Computed values

According to rev-vdW-DF2, ReMoS₂Te₂ in P6̄m2, no. 187 has a volume of 22 Å^3/atom.

According to PET-OMat-S (machine-learned potential), W2MoO9 in Cmmm has a volume of 15 Å^3/atom.

At the GGA-PBE level, body-centered cubic Nb shows a volume of 18 Å^3/atom. In the lab, Nb (Im-3m) shows a volume of 18.56 Å³/atom (diffraction).

At the GGA-PBE level, ZrTiSe4 in P-4m2 shows a volume of 23 Å^3/atom. Experiment gives ZrTiSe4 (P2/m) a volume of 23.13 Å³/atom (diffraction).